Calculated properties

- monoclinic aluminum orthoniobate(001) surface, 12.4 Å film: GGA-PBE mean distance to the nearest neighbour 1.874 Å, distance between the film's outermost nuclei 10.85 Å, shortest distance between two atoms 1.795 Å
- W₂GeSi₃(010) surface (Amm2), 9.1 Å film: PET-OMAD-S (machine-learned potential) surface energy 2.07 J/m²
- NaHFCl(11-20) surface (R3m), 4.1 Å film: r²SCAN ionization potential 7.78 eV
- MgPb₃(11-20) surface (P-6m2), 3.5 Å film: GGA-PBE surface energy 0.42 J/m²
- TiN (titanium(III) nitride): GGA-PBE density of states within about 0.2 eV of the Fermi level 0.409 states/eV per atom, mean Fermi velocity 7.212 10⁵ m/s
- Lu₂O₃ (lutetium sesquioxide) (R-3c): GGA-PBEsol bulk modulus 162 GPa [experiment: Lu2O3 (Ia-3): bulk modulus = 139 GPa (293 K)]
- Cd2P2O7 (C2/m): GGA-PBE mean electron mass 0.40 electron masses
- HfGeSi₂O₈ (Pmmm): GGA-PBEsol mean electron mass 0.41 electron masses
- Ti2Ag (I4/mmm), (001) surface, 5.9 Å film: r²SCAN theoretical band gap 0.00 eV
- YCI (C2/m): vdW-DF-cx theoretical band gap 0.00 eV [experiment: band gap = 0 eV (a metal, no gap)]
- As₂Se₃ (diarsenic triselenide) (C2/m), 2D sheet, 2 layers: GGA-PBE ionization potential 5.13 eV
- PbHgS2 (R3m), neutral Hg vacancy, 28-atom cell: r²SCAN theoretical widest gap near the Fermi level 1.499 eV, theoretical gap between filled and empty levels 0.000 eV
- Sn₄AsS₂Cl (Pm): PET-MAD-S 1.6 (machine-learned potential) (remark: doubtful: it includes the strain energy of another functional's geometry) energy of formation -0.40 eV per atom
- rutile hafnium(IV) oxide(110) surface, 6.8 Å film: SevenNet-0 (machine-learned potential) surface energy 0.83 J/m²
- SiGe5C6 (P31m), (10-10) surface, 4.8 Å film: rVV10 ionization potential 4.86 eV
- marcasite iron ditelluride(010) surface (Pnnm), 18.5 Å film: WC (remark: doubtful: it includes the strain energy of another functional's geometry) surface energy 1.08 J/m²
- CdZn₂Te₃(11-20) surface (P3m1), 8.9 Å film: GGA-PBE ionization potential 5.27 eV
- ScInGa₂Al₄O₁₂ (Pm): HSEsol theoretical band gap 4.65 eV
- rock-salt zirconium(III) nitride: SevenNet-0 (machine-learned potential) volume 12.3 Å³ per atom [experiment: volume = 11.99 Å³/atom (diffraction)]
- Ga2Te2ClI (P2/m), sheet, 4 layers: PBE+D3(BJ) ionization potential 5.63 eV
- GeSi2 (P3m1), (11-20) surface, 7.8 Å film, hydrogen-capped: GGA-PBEsol electron affinity 3.49 eV
- Cs₄Cl₃Br (Pmmm), I(Br), 1 in 4: DFT-LDA lattice constant a 4.044 Å, lattice constant b 5.732 Å, lattice constant c 11.40 Å, mean distance from the doped site to its 8 nearest neighbours 3.611 Å, change in volume per atom 1.611 %
- lonsdaleite (carbon) (P6₃/mmc), N(C), 1 in 48: r²SCAN theoretical widest gap near the Fermi level 3.255 eV, theoretical gap between filled and empty levels 0.000 eV [experiment: undoped C (phase not stated): band gap = 5.4 eV]
- YSi₂TaO₈ (I-4m2), neutral V(Si) (site 1 of 2), 36-atom cell, from the pure elements: GGA-PBE (remark: doubtful) defect formation energy 10.74 eV